DFT results

SrSn2F11 (Cmmm, orthorhombic) | r2SCAN | formation energy: -2.8 eV/atom
MgAl2Si6O16 (P1, triclinic) | r2SCAN | formation energy: -3.0 eV/atom
NaCu4F8 (C2/m, monoclinic) | r2SCAN+U | formation energy: -1.9 eV/atom
SrPdZn2 (R3m, rhombohedral) | r2SCAN | formation energy: -0.5 eV/atom
PtGeS4 (C2/m) | r2SCAN+rVV10 | formation energy: -0.4 eV/atom
LiCaGdSe3 (C2/m, monoclinic) | r2SCAN | formation energy: -2.0 eV/atom
C9H13NO6S (P2_1, monoclinic) | r2SCAN+rVV10 | formation energy: -0.5 eV/atom
K2TlVSe4 (I-42m, tetragonal) | r2SCAN+rVV10 | formation energy: -1.0 eV/atom
Sc2MgZr4 (Cmmm) | r2SCAN | formation energy: 0.1 eV/atom
PmTb2In3Te6 (C2/m, monoclinic) | r2SCAN+rVV10 | formation energy: -1.1 eV/atom
Cs2Li2SiTe4 (P-1, triclinic) | r2SCAN+rVV10 | formation energy: -1.0 eV/atom
MgFe2O4 (C2/m, monoclinic) | r2SCAN+U | formation energy: -2.0 eV/atom; vs observed: MgFe2O4 (alloy, Fd-3m): formation enthalpy -1441 kJ/mol (298.15 K, assessed experimental thermochemistry)
C16H16N6 (P21/c) | r2SCAN+rVV10 | formation energy: 0.0 eV/atom
RbLiNpO3 (Cmcm, orthorhombic) | r2SCAN+U | formation energy: -2.7 eV/atom
CaYIrAg (P4mm, tetragonal) | r2SCAN | formation energy: -0.5 eV/atom
Sr2PdZn3Ge4 (P-4m2, tetragonal) | r2SCAN | formation energy: -0.5 eV/atom